CuSO4 (Pnma) by vdW-DF2 -> Cu spin moment 0.58 μB [experiment: ordered moment 1 μB (powder, for Cu, neutron diffraction)]
CuBa2TeO6 (C2/m) by SCAN -> Cu spin moment 0.67 μB